DFT results

When the (011̄5) Y₄N₃ surface [R3̄m] is calculated with r²SCAN, the surface energy is 1.2 J/m2.

When Sc₃Se₂S [Immm] is calculated with r²SCAN+rVV10, the degree of elongation of the equilibrium particle shape is 1, the equilibrium morphology flatness is 1.02, the percentage of total facet area from the dominant form in the equilibrium morphology is 61 %, the Wulff-averaged surface energy is 0.695 J/m2, the formation energy of a 5 nm nanoparticle is -1.821 eV/atom and the ECS sphericity is 0.82.

When Sr₃Ga₂As₄ [C2/c] (temperature: 300, doping: 20) is calculated with scattering in proportion to the density of states in r²SCAN with spin-orbit coupling, the Seebeck coefficient at 300 K and an electron concentration of 10²⁰ cm⁻³ with a scattering rate proportional to the density of states is -27 μV/K and the p-type Seebeck coefficient S (10²⁰ cm⁻³, 300 K, DOS-proportional scattering) is 18 μV/K.

When Ba₂Rh₂Sn [Immm] is calculated with r²SCAN, the net magnetic moment μ is 0.0 μB per atom.

We ran r²SCAN on a neutral missing S atom (VS) in Sr₂Hf₃S₈ [C2/m] (at the S-rich extreme) and found that its formation energy E_f is 4.3 eV.

When TlSc₃N₂ [P6₃/mmc] is calculated with r²SCAN, the G-modulus is 90 GPa and the elastic modulus is 220 GPa.

We ran DD-RSH-CAM with spin-orbit coupling on Cs₃CdTe₃ [C2/m] and found that its calculated DD-RSH-CAM minimum direct gap minus fundamental gap is 0.01 eV.

When Hf₁₅VO₃₂ [Cm] is calculated with r²SCAN (remark: the magnetic order is undecided), the maximum local moment m_max is 0.80 Bohr magnetons, the volume magnetization μ_0M is 0.02 T and the energy change from FM to the most stable non-FM ordering is 0.0 meV per magnetic atom.

We ran r²SCAN on the (105) ThSi2-type gadolinium disilicide surface and found that its workfunction is 3.9 eV.

When the (301) face of lead diselenide (PbSe₂) [I4/mcm] is calculated with r²SCAN+rVV10, the workfunction is 5.1 eV.

When ordered Mg₀.₂₅Cd₀.₇₅Se [P4̄3m] (element: Se) is calculated with r²SCAN+rVV10, the energy to create one selenium vacancy on a crystal facet is 2.34 eV.

When a dilute Pt solute in Co3NiSi8 [Pm-3m] is calculated with r²SCAN, the dilute heat of solution of Pt is -1.34 eV, the Pt solution enthalpy at saturation is 0.07 eV and the change in supercell volume due to one Pt atom is 8.5 Å3.

When YWN₂ [Pnma] is calculated with r²SCAN, the net magnetic moment μ is 0.0 μB per atom.

We ran r²SCAN on Hf₂ZrGaN [Cmcm] and found that its average volume per atom is 17 Å³/atom.

When Ca₄PdCu₃ [Pm] is calculated with r²SCAN, the Wulff-averaged surface energy is 0.80 J/m2, the percentage of total facet area from the dominant form in the equilibrium morphology is 21 %, the equilibrium morphology flatness is 1.01, the degree of elongation of the equilibrium particle shape is 1.07, the ECS sphericity is 0.95 and the formation energy of a 5 nm nanoparticle is -0.117 eV/atom.

We ran RPBE on the (011) La₃Mn₄Sn₄ surface [Immm] (remark: on (011), O next to La, H to La and Sn) and found that its RPBE energy barrier for H₂O dissociation from the molecularly adsorbed state is 0.51 eV, its E_TS for H₂O dissociation in RPBE is -0.098 eV and its RPBE dissociative adsorption energy of H₂O (adjacent fragments) is -1.08 eV.

When the (010) ZnAlON surface [Pmc2₁] is calculated with HSE06, as a correction to r²SCAN+rVV10, the IP (HSE06) is 6.69 eV and the hybrid-functional (HSE06) electron affinity at the most stable facet is 3.22 eV.

We ran r²SCAN on V₂Cr₂C₃ [Cmcm] (NM calculation) and found that its formation energy is -0.2 eV/atom.

We ran r²SCAN+rVV10 on InTe [Fm-3m] and found that its average volume per atom is 30 Å³/atom. Experimentally, InTe (Fm-3m) has a volume of 29.22 Å³/atom (diffraction).

When Cs₂CaH₄ [I4/mmm] is calculated with r²SCAN, the net magnetic moment μ is 0.0 μB per atom.

We ran r²SCAN+rVV10 on LiRh₂Zn₃ [Cmmm] and found that its degree of elongation of the equilibrium particle shape is 1.05, its equilibrium morphology flatness is 1.218, its percentage of total facet area from the dominant form in the equilibrium morphology is 31 %, its Wulff-averaged surface energy is 1.72 J/m2, its formation energy of a 5 nm nanoparticle is -0.257 eV/atom and its ECS sphericity is 0.94.

When K₄Zr₅O₁₂ [P3̄m1] is calculated with r²SCAN, the density ρ is 4.34 g/cm3, the E_compound − E_competing phases is -27 meV per atom and the cohesive energy is 6.32 eV/atom.

When NaGdS2 [R-3m] is calculated with r²SCAN, the average volume per atom is 23 Å³/atom. Experimentally, it has a volume of 23.16 Å³/atom (293 K, diffraction).

When CsLiCdTe2 [I-4m2] is calculated with HSE, the calculated E_gap is 2.4 eV.

When TbDyC₄ [C2/m] is calculated with r²SCAN, the density ρ is 7.34 g/cm3, the E_compound − E_competing phases is 45 meV per atom and the electronic DOS g(E_F) is 0.24 per eV per atom.

We ran the study of adsorption in HSE06 (starting from r²SCAN+rVV10's structures) on the (111) cubic magnesium germanide surface and found that its oxygen adsorption energy calculated with the HSE06 hybrid functional is 0.14 eV.

We ran r²SCANh on YAg8Ga7O16 [P1] and found that its calculated E_gap is 1.6 eV.

We ran LDA on Mg₂Ag₆Ga [P4₂/mnm] and found that its formation energy is -0.2 eV/atom.

When KLuGe2O6 [C2/c] is calculated with HSE, the calculated E_gap is 5.4 eV.

When BaLa₂MgO₅ [I4/mcm] is calculated with r²SCAN, the density ρ is 6.21 g/cm3, the E_compound − E_competing phases is 28 meV per atom and the cohesive energy is 6.17 eV/atom.

When thallium metal (Tl) [P6₃/mmc] (NM calculation) is calculated with r²SCAN+rVV10, the average volume per atom is 29 Å³/atom. Measurements on Tl (P63/mmc) find a volume of 28.04 Å³/atom (5 K, diffraction).

When 1T-nickel ditelluride [P3̄m1] is calculated with vdW-DF-cx, the formation energy is -0.2 eV/atom. When NiTe2 (P-3m1) is measured, the formation enthalpy is -21 kcal/mol (298 K).